Simulation summary

Within DFT-r2SCAN, L12 Ni3Fe (space group Pm-3m) (-1.5% biaxial strain in the (001) plane) is found to have a density of states at the Fermi level of 0.617 states/eV per atom, a mean Fermi velocity of 3.891 10⁵ m/s, a spin polarisation near the Fermi level of -58.83 %, a largest spin moment on one atom of 3.163 μB, an energy relative to the unstrained cell of 4.275 meV/atom and a mean in-plane stress, positive in tension of -4.552 GPa. When unstrained Ni3Fe (Pm-3m) is measured, the ordered moment is 2.97 μB (for Fe, neutron diffraction).
Within DFT-r2SCAN, Ba2YInSe5 (space group Cmc21) (+3% biaxial strain in the (001) plane) is found to have a mean electron effective mass of 0.25 m_e.
disodium metasilicate (Na2SiO3) (space group Cmc2_1) (-1% biaxial strain in the (010) plane) was studied in WC (remark: doubtful), where its hole mass (harmonic mean over directions) equals 3.247 m_e.
Within mBJ, TiGeSiO6 (space group P2) (-3% biaxial strain in the (001) plane, other dimensions held) is found to have a hole mass (harmonic mean over directions) of 3.711 m_e.
Within DFT-PBE, Si7C (space group Amm2) (-2.4% biaxial strain in the (001) plane) is found to have a volume of 17.1 Å³/atom.
Within revTPSS, CrTiCN (space group R3m) (+2% biaxial strain in the (0001) plane) (remark: not the ground state) is found to have a volume of 9.5 Å³/atom.
LaYAl2O6 (space group R32) was studied in DFT-PBEsol (remark: without LO-TO splitting), where its highest zone-center phonon frequency equals 755 cm-1.
Within DFT-PBEsol, Ga5AlAs5P (space group P3m1) is found to have a mean electron effective mass of 0.09 m_e.
PdNi6Cu2Sn3 (space group P-3m1) (-4.5% biaxial strain in the (0001) plane, other dimensions held) was studied in DFT-PBEsol, where its density of states within about 0.4 eV of the Fermi level equals 0.496 states/eV per atom, its energy relative to the unstrained cell equals 80.91 meV/atom and its mean in-plane stress, positive in tension equals -24.88 GPa.
Within DFT-HSE06, cubic barium titanium oxide is found to have a calculated band gap of 3.18 eV. In experiments on it, the band gap is 3.41 eV (thermal gap from high-temperature equilibrium conductivity (above 600 C), conductivity minimum vs PO2).
Zr4C3N (space group Pm-3m) (on the lattice of Ti4C3N) was studied in DFT-PBEsol, where its shear modulus (Hill average) equals 288.4 GPa, its Young's modulus (Hill average) equals 746.2 GPa, its elastic constant C11 equals 1301 GPa, its elastic constant C12 equals 253.1 GPa and its elastic constant C44 equals 189.0 GPa.
Pt (space group Fm-3m) was studied in DFT-PBE, where its volume equals 15.6 Å³/atom. In the lab, Pt (Fm-3m) shows a volume of 15.08 Å³/atom (diffraction).
Within PBEsol+D3, spinel zinc indate (space group Fd-3m) is found to have a shear modulus (Hill average) of 59.38 GPa, a Young's modulus (Hill average) of 158.0 GPa, an elastic constant C11 of 218.4 GPa, an elastic constant C12 of 123.7 GPa and an elastic constant C44 of 69.08 GPa.
SnSi2O6 (space group C2) was studied in DFT-HSE06, where its calculated smallest direct gap equals 5.435 eV.
Within TASK, 4H-carborundum (space group P6_3mc) (-3% biaxial strain in the (0001) plane) is found to have a mean electron effective mass of 0.32 m_e. As measured, unstrained SiC (4H, P63mc) has an electron mass of 0.36 m_e (conductivity).
tetragonal lead titanium oxide (+1.6% biaxial strain in the (001) plane) was studied in DFT-PBEsol, where its strain normal to the (001) plane equals -3.449 %.
CrNbF6 (space group I4/mmm) (+4.5% biaxial strain in the (001) plane) was studied in PBE+U, where its largest spin moment on one atom equals 3.628 μB, its energy relative to the unstrained cell equals 42.57 meV/atom and its mean in-plane stress, positive in tension equals 7.450 GPa.
Within DFT-PBEsol, Si4CGe3 (space group Amm2) (+1% uniaxial strain along [010], other dimensions held) is found to have a density of states within about 0.2 eV of the Fermi level of 0.127 states/eV per atom, an energy relative to the unstrained cell of 1.098 meV/atom and a uniaxial stress, positive in tension of 1.890 GPa.
V3Mn3Sn2 (space group P-6m2) was studied in DFT-PBEsol, where its density of states within about 0.2 eV of the Fermi level equals 0.914 states/eV per atom, its spin polarisation near the Fermi level equals 11.32 % and its largest spin moment on one atom equals 1.524 μB.
Mg2GeZnS4 (space group P4mm) (+1.5% shear strain between [100] and [001]) was studied in DFT-r2SCAN, where its longest distance from Ge to its first shell of neighbours equals 2.789 Å.
BaPbZr2O6 (space group I4mm) (+1.6% biaxial strain in the (001) plane) was studied in DFT-PBEsol, where its energy relative to the unstrained cell equals 6.062 meV/atom and its mean in-plane stress, positive in tension equals 4.446 GPa.
Within DFT-PBEsol, NaAuO (space group Cmme) is found to have a bulk modulus of 47 GPa.
Sc3In2AlN6 (space group C2/m) (+3% biaxial strain in the (001) plane) was studied in DFT-PBE, where its volume equals 12.1 Å³/atom.
Ga5Cl9 (space group R-3c) (at 6 GPa) was studied in DFT-PBEsol, where its lattice constant a equals 11.08 Å, its lattice constant c equals 15.59 Å, its density equals 4.011 g/cm³, its mean distance to the nearest neighbour equals 2.438 Å and its mean distance from the Ga site to its first shell of neighbours equals 2.963 Å.